DFT results

the copper zinc sulfide CuZnS4 (P21/c) was studied in PBE, where its density of states within about 0.4 eV of the Fermi level equals 0.347 states/eV per atom.
Within HSE03, the (110) facet of chalcopyrite copper aluminum diselenide (5.9-Å-thick slab) is found to have an ionization potential of 6.09 eV.
A film with its surfaces parallel to the (110) planes of palladium (thickness: approx. 8 Å) was studied in PBE, where its density of states within about 0.2 eV of the Fermi level equals 2.431 states/eV per atom.
the Pt-Ni-Al compound PtNiAl2 (I4/mmm) was studied in r2SCAN, where its lattice constant a equals 4.110 Å and its lattice constant c equals 12.53 Å.
Neutral B at an interstitial site (B_i) in cubic Laves phase Ir2Ca (supercell of 24 atoms) was studied in r2SCAN, where its density of states within about 0.4 eV of the Fermi level equals 0.680 states/eV per atom.
A nanosheet of WSSe (Cm) (3 layers thick) was studied in PBE+D3(BJ) (remark: doubtful), where its ionization potential equals 4.99 eV.
The (001) facet of potassium sodium telluride KNaTe (Pnma) (18.7-Å-thick slab) was studied in PBE+D4, where its ionization potential equals 3.59 eV.
A film with its surfaces parallel to the (110) planes of molybdenum (around 9 angstroms thick, outermost molybdenum swapped out for iron) was studied in PBE, where its work function equals 4.32 eV.
The (11-20) facet of CuPt-ordered GaInSb2 (6.7-Å-thick slab) was studied in LDA, where its work function equals 4.75 eV.
Within PET-OMAD-S (machine-learned potential), the (100) surface of LaRhGe3 (I4mm) (6.6 Å film) is found to have a surface energy of 0.96 J/m².
Within PBEsol, the zirconium titanium oxide Zr3TiO8 (I-42m) is found to have a lattice constant a of 5.022 Å and a lattice constant c of 10.38 Å.
Within r2SCAN, a neutral S vacancy (site 3 of 4) in 6R-TaS2 (R3m) (24-atom cell) is found to have a density of states within about 0.4 eV of the Fermi level of 0.508 states/eV per atom.
The (001) facet of FeSi-type osmium monosilicide (7.1-Å-thick slab) was studied in HSEsol (remark: doubtful: the step to a band edge, which was taken from another method's bands, may not hold here), where its electron affinity equals 5.01 eV.
Within PBEsol, the (100) surface of GeSiO4 (Pmn21) (4.2 Å film) is found to have a surface energy of 2.39 J/m².
The (100) facet of Au-Bi compound Au3Bi (Pmmn) (7.0-Å-thick slab) was studied in PET-OMat-S (machine-learned potential), where its surface energy equals 0.66 J/m².
Within PBE, Ni3Cu3Se5S (P3m1) (remark: doubtful: it includes the strain energy of another functional's geometry) is found to have a formation energy of -0.13 eV per atom.
A neutral N-site vacancy (VN) in tungsten mononitride (P3m1) (supercell of 36 atoms) was studied in r2SCAN, where its mean outward shift of the defect site's first shell of neighbours equals -0.099 Å and its largest shift of a host atom equals 0.154 Å.
hexagonal-diamond germanium was studied in PBEsol, where its lattice constant a equals 4.007 Å, its lattice constant c equals 6.606 Å, its density equals 5.252 g/cm³, its mean distance to the nearest neighbour equals 2.458 Å and its shortest distance between two atoms other than H equals 2.458 Å. As measured, Ge (P63/mmc) has a = 3.986, c = 6.577 Å (nanostructure, synchrotron X-ray diffraction). As measured, Ge (diamond type, Fd-3m) has a density of 5.35 g/cm³.
Sb on the As site (SbAs) in Al4P3As (R3m) (1 in every 4 substituted) was studied in PET-OMAD-S (machine-learned potential), where its substitution energy equals 1.05 eV.
The (100) facet of magnesium zinc sulfide MgZn4S5 (I-4) (4.3-Å-thick slab) was studied in PBE0@PBE, where its electron affinity equals 3.55 eV.
Within vdW-DF, the (110) facet of osmium ruthenium boride OsRuB4 (Pmm2) (9.7-Å-thick slab) (remark: doubtful: it includes the strain energy of another functional's geometry) is found to have a surface energy of 2.00 J/m².
cubic Laves phase Mo2Zr was studied in PBE, where its lattice constant a equals 7.607 Å. When it is measured, a = 7.591 Å (Laves).
The (10-10) facet of Al-Cu compound AlCu (R-3m) (6.4-Å-thick slab) was studied in PBEsol, where its mean distance to the nearest neighbour equals 2.486 Å, its distance between the film's outermost nuclei equals 5.063 Å and its shortest distance between two atoms equals 2.463 Å.
O on the N site (ON) (site 2 of 2) in tantalum niobium nitride TaNbN (P31m) (1 in every 9 substituted) was studied in LDA (remark: doubtful: it includes the strain energy of another functional's geometry), where its substitution energy equals -0.13 eV.
B on the N site (BN) (site 3 of 3) in titanium zirconium nitride Ti5ZrN6 (P-3m1) (16.7% B substitution) was studied in rSCAN, where its density of states within about 0.4 eV of the Fermi level equals 0.403 states/eV per atom.
NbZrO4 (P-4m2) was studied in PBEsol, where its volume equals 10.7 Å³ per atom.
I on the Se site (ISe) in Al2MgS2Se2 (R-3m) ((0001) biaxial strain ε∥ = -2.4% (ordered-cell indexing), 12.5% I) was studied in LDA (remark: doubtful: the moment doesn't fit the electron count, so bands are partly filled on this k-mesh), where its net spin moment of the cell equals 0.556 μB and its largest spin moment on one atom equals 0.099 μB.
A neutral Fe-on-Se antisite in Fe2Se3O9 (P63/m) (28-atom cell) was studied in PBEsol (remark: not the ground state), where its calculated gap between filled and empty levels equals 0.149 eV.
Within PBEsol, the (101) facet of potassium iron arsenide KFe2As2 (I4/mmm) (7.1-Å-thick slab) is found to have a surface energy of 1.04 J/m².
The (110) facet of Ag-Pd-Al compound AgPdAl2 (Fm-3m) (6.6-Å-thick slab) was studied in PBE, where its surface energy equals 0.85 J/m².
Within PBEsol, the yttrium silver antimonide YAgSb2 (P4/nmm) is found to have a calculated band gap of 0.00 eV.
Within vdW-DF-C09, a nanosheet of tin molybdenum oxide SnMoO5 (P21/m) (1 layer thick) is found to have an ionization potential of 8.08 eV.